Computed values

## Ge$_{2}$O$_{6}$Sn in C222, orthorhombic
HSE06@PBE results
calculated direct band gap: 4.138 eV

## anatase (O$_{2}$Ti), (001) in-plane biaxial strain of +3%, no out-of-plane cell relaxation
DFT-PBEsol results
calculated direct band gap: 2.244 eV
experiment: unstrained O2Ti (anatase, I41/amd): smallest direct gap 3.98 eV (experiment quoted from earlier work)

## HfZrO4 in Cmmm
HSEsol results
calculated direct band gap: 5.210 eV

## ordered Mg$_{0.5}$Zn$_{0.5}$O in P-4m2, tetragonal, ε$_{biax}$ = -0.5% in the (001) plane
WC results
calculated direct band gap: 1.861 eV
experiment: Mg0.5Zn0.5O (alloy, P63mc): band gap 4.5 eV (film)